1. hexagonal close-packed rhenium, at a pressure of 2.5 GPa: PBEsol density of states within about 0.2 eV of the Fermi level 0.783 states/eV per atom, Drude plasma energy (mean over directions) 7.805 eV, Drude plasma energy (in the basal plane) 7.180 eV, Drude plasma energy (along c) 8.926 eV, resistivity times mean free path, ρλ (mean over directions) 5.779 10⁻¹⁶ Ω m², resistivity times mean free path, ρλ (in the basal plane) 6.793 10⁻¹⁶ Ω m²
2. LaPd<sub>2</sub>As<sub>2</sub> (I4/mmm): r2SCAN density of states within about 0.2 eV of the Fermi level 0.303 states/eV per atom
3. half-Heusler LiZnAs (F-43m), at 4 GPa: HSE06@PBE calculated smallest direct gap 1.885 eV [measured: LiZnAs (F-43m) at ambient pressure: band gap = 1.51 eV]
4. rock-salt rubidium hydride: PBEsol bulk modulus 12 GPa [measured: bulk modulus = 10 GPa (powder, high-pressure X-ray diffraction)]
5. antifluorite Li2Se (Fm-3m): LDA volume 16.9 Å³ per atom [measured: volume = 18.05 Å³/atom (diffraction)]
6. copper: PBEsol volume 11.4 Å³ per atom [measured: volume = 11.60 Å³/atom (diffraction)]
7. tetragonal lead(II) titanate, at a pressure of 5 GPa: PBE volume 12.5 Å³ per atom [measured: PbTiO3 (P4mm) at ambient pressure: volume = 12.62 Å³/atom (298 K, diffraction)]
8. MgZnSSe (P3m1), at a pressure of 6 GPa: PBEsol (remark: without LO-TO splitting) top optical phonon 397 cm⁻¹
9. Pt2CuIn (P4/mmm), on the lattice of Pt2CuAl: PBEsol lowest optical phonon at the zone centre (negative if imaginary) 117.5 cm⁻¹
10. rhombohedral Al4C3 (R-3m), at 16 GPa: AM05 volume 10.6 Å³ per atom [measured: Al4C3 (R-3m) at ambient pressure: volume = 11.42 Å³/atom (diffraction)]
11. brucite MgH2O2 (P-3m1), +2% biaxial strain in the (0001) plane: PBE+D3(BJ) shear modulus (Hill average) 41.28 GPa, Young's modulus (Hill average) 97.29 GPa, elastic constant C11 148.1 GPa, elastic constant C12 36.03 GPa, elastic constant C13 11.80 GPa [measured: unstrained MgH2O2 (P-3m1): shear modulus = 35.8 GPa (Brillouin elastic constants); unstrained MgH2O2 (brucite (CdI2-type, trigonal), P-3m1): C12 = 44.4 GPa (single crystal, 300 K, Brillouin spectroscopy); unstrained MgH2O2 (brucite, trigonal, P-3m1): C11 = 156.7 GPa (single crystal, 300 K, Brillouin scattering), C13 = 12 GPa (single crystal, 300 K, Brillouin scattering)]
12. Li<sub>4</sub>Zn<sub>4</sub>As<sub>3</sub>P (P-43m): PET-OMAD-S (machine-learned potential) energy of formation -0.51 eV per atom
13. In (I4/mmm), +3% uniaxial strain along [100]: r2SCAN density of states within about 0.2 eV of the Fermi level 0.430 states/eV per atom, mean Fermi velocity 15.57 10⁵ m/s, uniaxial stress, positive in tension 0.302 GPa
14. fergusonite yttrium orthoniobate: PBEsol energy of formation -3.30 eV per atom
15. RuCuTi<sub>2</sub> (P4/mmm): MACE-MPA-0 (machine-learned potential) lowest optical phonon at the zone centre (negative if imaginary) 125.5 cm⁻¹
16. rock-salt hafnium(IV) carbide: r2SCAN density of states within about 0.2 eV of the Fermi level 0.118 states/eV per atom
17. Au<sub>3</sub>Pb (Pm-3m), at the lattice parameters of Pd<sub>3</sub>Pb: PBEsol+SOC density of states within about 0.2 eV of the Fermi level 0.337 states/eV per atom
18. TiTaMo2 (Fm-3m): PET-MAD-S 1.6 (machine-learned potential) energy of formation -0.15 eV per atom
19. CsCl-type ScAg: PET-MAD-S 1.6 (machine-learned potential) bulk modulus 78 GPa
20. Ba4SeO3 (Pm-3m): HSE06@PBE calculated band gap 2.97 eV
21. Li2PdH2 (I4/mmm): PBEsol lattice constant a 3.058 Å, lattice constant c 10.23 Å, density 4.245 g/cm³, mean distance to the nearest neighbour 1.782 Å
22. Ti<sub>2</sub>AgAl (I4/mmm), at the lattice parameters of Ti<sub>2</sub>CuAl: PBEsol resistivity times mean free path, ρλ (mean over directions) 7.221 10⁻¹⁶ Ω m², resistivity times mean free path, ρλ (in the basal plane) 6.245 10⁻¹⁶ Ω m², resistivity times mean free path, ρλ (along c) 10.51 10⁻¹⁶ Ω m²
23. BeTe (F-43m): PBEsol shear modulus (Hill average) 41.48 GPa, Young's modulus (Hill average) 101.4 GPa, elastic constant C11 100.8 GPa, elastic constant C12 40.89 GPa, elastic constant C44 51.57 GPa [measured: BeTe (F-43m): C11 = 89 GPa (film, Raman frequencies of folded acoustic phonons)]
24. diplatinum silicide (I4/mmm): PBEsol lowest optical phonon at the zone centre (negative if imaginary) 137.4 cm⁻¹, resistivity from phonons at 300 K (in the basal plane) 4.701 μΩ cm, resistivity from phonons at 300 K (along c) 3.506 μΩ cm, electron-phonon coupling constant λ 0.264, electrons' mean free path at 300 K 35.94 nm [measured: Pt2Si (I4/mmm): resistivity = 35.2 μΩ cm (film, 295 K, four-point probe)]
25. Al2AsSb (P-4m2), -0.75% biaxial strain in the (001) plane: PBE mean electron mass 0.16 electron masses
26. rock-salt yttrium monosulphide (Fm-3m): PBEsol density of states within about 0.4 eV of the Fermi level 0.415 states/eV per atom, shear modulus (Hill average) 47.31 GPa, Young's modulus (Hill average) 123.3 GPa, elastic constant C11 264.9 GPa, elastic constant C12 23.95 GPa, elastic constant C44 22.29 GPa [measured: shear modulus = 48.88 GPa (NaCl type, polycrystal), Young's modulus = 125.5 GPa (single crystal, isotropic average of ultrasonic single-crystal elastic constants), C11 = 250 GPa, C12 = 20 GPa, C44 = 30 GPa]
27. TaNbCN (Pmm2): MACE-MPA-0 (machine-learned potential) shear modulus (Hill average) 117.7 GPa, Young's modulus (Hill average) 314.0 GPa, Poisson's ratio (Hill average) 0.334, longitudinal speed of sound in a polycrystal 6.566 km/s, transverse speed of sound in a polycrystal 3.276 km/s, elastic Debye temperature 486.9 K
28. zinc-blende AlAs (F-43m): rev-vdW-DF2 calculated band gap 1.46 eV [measured: band gap = 2.13 eV (zincblende, 300 K, indirect)]
29. Al (Fm-3m), +1.6% biaxial strain in the (111) plane: AM05 resistivity times mean free path, ρλ (in the basal plane) 4.926 10⁻¹⁶ Ω m², resistivity times mean free path, ρλ (along c) 5.302 10⁻¹⁶ Ω m², energy relative to the unstrained cell 3.647 meV/atom, mean in-plane stress, positive in tension 2.428 GPa
30. ScCu<sub>2</sub>Al (Fm-3m): PBEsol (remark: without LO-TO splitting) top optical phonon 287 cm⁻¹
31. Ti2MoCN2 (P3m1): PBEsol (remark: without LO-TO splitting) top optical phonon 677 cm⁻¹
32. AgCuIn<sub>2</sub> (Pmm2): MACE-MPA-0 (machine-learned potential) lowest optical phonon at the zone centre (negative if imaginary) 36.95 cm⁻¹